Relaxed structures from a DFT study of W on Bi's site in Bi2Te3 (R-3m)

They can include metastable forms and reference structures, such as a clean host or a free molecule. Learned potentials proposed many of the starting structures, and made any amorphous part.

A periodic cell (Bi19Te30W, net moment 3 μB), relaxed in DD-RSH-CAM:
50
Lattice="-10.9873 3.8061 0 -2.1975 6.3435 -10.4599 -2.1975 -8.8809 -10.4599" pbc="T T T"
Bi -8.769 -0.021 -18.884
Bi -13.185 0 -18.842
Te -13.197 2.522 -17.154
Te -10.979 -1.272 -17.126
Te -6.601 -1.298 -17.121
Te -8.755 -2.486 -14.251
Te -4.356 -2.484 -14.271
Te -13.177 -2.495 -14.242
Te -10.966 1.285 -14.169
Te -6.568 1.328 -14.246
Te -13.156 5.121 -14.196
Te -8.815 5.097 -14.207
Bi -10.982 -3.79 -12.502
Bi -6.565 -3.783 -12.531
Bi -13.194 -0.006 -12.501
Bi -8.802 0.029 -12.55
Bi -4.398 0.013 -12.498
Bi -6.606 3.813 -12.477
Bi -10.958 3.872 -12.497
Bi -13.182 7.642 -12.483
Te -2.207 -8.872 -10.458
Te -8.784 -5.078 -10.476
Te -10.975 -1.26 -10.476
Te -4.406 2.529 -10.443
Te -8.791 2.552 -10.433
Te -10.995 6.341 -10.439
Te -6.593 6.333 -10.449
Te -4.407 -4.885 -10.342
Te -6.411 -1.385 -10.339
Te -2.373 -1.331 -10.294
W -4.396 -2.545 -8.649
Bi -2.21 -6.335 -8.428
Bi -8.756 -2.529 -8.413
Bi -6.609 1.218 -8.385
Bi -2.215 1.234 -8.368
Bi -11.036 1.271 -8.402
Bi -8.788 5.055 -8.371
Bi -4.393 5.051 -8.367
Te -6.345 -3.716 -6.996
Te -2.471 -3.695 -6.948
Te -4.42 -0.317 -6.9
Te -8.844 -0.058 -6.652
Te -6.605 3.733 -6.639
Te -11.013 3.758 -6.637
Te -2.217 3.766 -6.636
Te -2.185 -1.22 -3.782
Te -8.765 2.576 -3.781
Te -4.373 2.563 -3.803
Bi -2.207 1.262 -2.08
Bi -6.589 1.306 -2.024

A periodic cell (Bi19Te30W, charge +2, net moment 1 μB), relaxed in DD-RSH-CAM with forces of up to 0.20 eV/Å left:
50
Lattice="-10.9873 3.8061 0 -2.1975 6.3435 -10.4599 -2.1975 -8.8809 -10.4599" pbc="T T T"
Te -4.412 -2.505 -20.886
Bi -8.748 -0.105 -18.949
Bi -13.158 -0.002 -18.853
Te -13.199 2.512 -17.152
Te -10.946 -1.262 -17.139
Te -6.599 -1.33 -17.122
Te -8.754 -2.498 -14.254
Te -4.361 -2.47 -14.285
Te -13.172 -2.477 -14.245
Te -10.958 1.277 -14.203
Te -6.575 1.312 -14.225
Te -13.17 5.115 -14.229
Te -8.786 5.116 -14.238
Bi -6.569 -3.783 -12.552
Bi -10.944 3.877 -12.573
Bi -10.972 -3.778 -12.482
Bi -13.207 -0.003 -12.539
Bi -8.822 0.007 -12.533
Bi -4.41 0.022 -12.471
Bi -6.595 3.788 -12.507
Bi -13.179 7.606 -12.528
Te -8.778 -5.074 -10.476
Te -10.98 -1.265 -10.462
Te -4.407 2.535 -10.443
Te -8.788 2.554 -10.427
Te -11.019 6.323 -10.433
Te -6.595 6.348 -10.421
Te -4.392 -4.829 -10.304
Te -6.39 -1.411 -10.311
Te -2.433 -1.368 -10.203
Bi -2.219 -6.429 -8.478
W -4.4 -2.513 -8.53
Bi -8.791 -2.502 -8.416
Bi -6.658 1.242 -8.435
Bi -11.017 1.297 -8.381
Bi -2.196 1.268 -8.367
Bi -4.395 5.025 -8.351
Bi -8.79 5.053 -8.353
Te -6.309 -3.702 -7.002
Te -2.509 -3.673 -6.972
Te -4.444 -0.314 -6.897
Te -8.844 -0.044 -6.639
Te -6.612 3.711 -6.649
Te -11.005 3.774 -6.618
Te -2.188 3.767 -6.632
Te -2.199 -1.219 -3.814
Te -8.775 2.58 -3.777
Te -4.381 2.562 -3.815
Bi -2.209 1.27 -2.103
Bi -6.6 1.336 -2.028

A periodic cell (Bi19Te30W, charge -3), relaxed in DD-RSH-CAM:
50
Lattice="-10.9873 3.8061 0 -2.1975 6.3435 -10.4599 -2.1975 -8.8809 -10.4599" pbc="T T T"
Bi -13.182 -0.013 -18.885
Bi -8.755 -0.046 -18.9
Te -10.974 -1.275 -17.159
Te -6.566 -1.291 -17.154
Te -13.164 2.5 -17.123
Te -4.341 -2.495 -14.25
Te -13.13 -2.426 -14.273
Te -8.711 -2.444 -14.259
Te -6.51 1.325 -14.262
Te -10.913 1.248 -14.161
Te -8.862 5.042 -14.222
Te -13.13 5.131 -14.209
Bi -10.97 -3.77 -12.528
Bi -6.533 -3.828 -12.506
Bi -13.15 0.012 -12.45
Bi -8.716 -0.007 -12.541
Bi -4.349 -0.002 -12.497
Bi -10.969 3.759 -12.491
Bi -6.649 3.792 -12.455
Bi -13.213 7.658 -12.529
Te -8.777 -5.095 -10.5
Te -10.938 -1.245 -10.506
Te -4.404 2.54 -10.468
Te -6.567 6.326 -10.518
Te -11.019 6.365 -10.451
Te -8.791 2.56 -10.438
Te -4.385 -4.865 -10.327
Te -6.361 -1.402 -10.3
Te -2.427 -1.331 -10.192
W -4.383 -2.618 -8.552
Bi -2.113 -6.332 -8.364
Bi -8.742 -2.557 -8.397
Bi -11.001 1.252 -8.356
Bi -4.371 5.04 -8.416
Bi -8.789 5.057 -8.429
Bi -6.59 1.212 -8.345
Bi -2.218 1.268 -8.336
Te -6.287 -3.741 -7.047
Te -2.55 -3.659 -6.974
Te -4.425 -0.53 -6.959
Te -6.584 3.748 -6.658
Te -8.824 -0.078 -6.629
Te -11.009 3.772 -6.648
Te -2.228 3.775 -6.629
Te -2.23 -1.169 -3.815
Te -8.747 2.613 -3.824
Te -4.356 2.554 -3.797
Bi -2.203 1.277 -2.085
Bi -6.656 1.246 -2.027
Te -10.961 3.813 -0.052

A periodic cell (Bi19Te30W, charge -3), relaxed in DD-RSH-CAM:
50
Lattice="-10.9873 3.8061 0 -2.1975 6.3435 -10.4599 -2.1975 -8.8809 -10.4599" pbc="T T T"
Bi -13.178 -0.008 -18.879
Bi -8.745 -0.025 -18.905
Te -10.963 -1.266 -17.16
Te -6.57 -1.3 -17.149
Te -13.179 2.502 -17.137
Te -4.336 -2.492 -14.256
Te -13.137 -2.436 -14.268
Te -8.714 -2.448 -14.257
Te -10.885 1.269 -14.182
Te -6.506 1.319 -14.234
Te -8.859 5.034 -14.199
Te -13.133 5.142 -14.215
Bi -10.973 -3.771 -12.524
Bi -6.539 -3.827 -12.522
Bi -13.141 0.002 -12.476
Bi -8.737 -0.002 -12.544
Bi -4.344 0 -12.505
Bi -10.986 3.778 -12.48
Bi -13.2 7.657 -12.52
Bi -6.641 3.784 -12.447
Te -13.159 -5.055 -10.497
Te -8.776 -5.09 -10.493
Te -10.933 -1.249 -10.489
Te -4.39 2.538 -10.458
Te -6.575 6.337 -10.503
Te -4.374 -4.909 -10.382
Te -8.791 2.549 -10.416
Te -11.03 6.35 -10.434
Te -6.388 -1.389 -10.337
Te -2.404 -1.341 -10.226
W -4.401 -2.621 -8.609
Bi -2.14 -6.335 -8.385
Bi -8.739 -2.557 -8.388
Bi -11.009 1.273 -8.355
Bi -4.366 5.042 -8.414
Bi -8.782 5.074 -8.422
Bi -6.582 1.21 -8.346
Bi -2.221 1.249 -8.339
Te -6.309 -3.752 -7.005
Te -2.534 -3.679 -6.953
Te -4.432 -0.488 -6.91
Te -6.591 3.752 -6.67
Te -8.815 -0.069 -6.636
Te -10.992 3.77 -6.644
Te -2.22 3.76 -6.63
Te -2.217 -1.189 -3.804
Te -8.753 2.623 -3.82
Te -4.366 2.555 -3.804
Bi -2.212 1.252 -2.098
Bi -6.658 1.259 -2.027
